formula  symmetry  experiment  method  V/N [Å³ per atom]
Al₂Pt₂Sr  I4/mmm, #139  -  PBEsol  19.5
WLi₂O₄-IV  C2/c, #15  volume 10.36 Å³/atom (diffraction)  r2SCAN  10.3
Pb₂BaSb₂  R3̄m, #166  -  r²SCAN+rVV10  36.3
PrRh3Si2  Imma  -  r²SCAN+rVV10  16.1